First-principles data

Formula  Space group  Theory  Density ρ [g/cm3]  Average nearest-neighbour interatomic distance [Å]  a-axis lattice constant [Å]  b [Å]  Unit-cell parameter c [Å]  Mean interatomic distance between hafnium and its 7 nearest neighbouring atoms [Å]  experiment
FeB-type HfSi  Pnma, #62  r²SCAN  10.16  2.576  6.860  3.771  5.222  2.744  density = 10.27 g/cm³ (FeB type), a = 6.889, b = 3.772, c = 5.223 Å (diffraction, on the paper's own axes)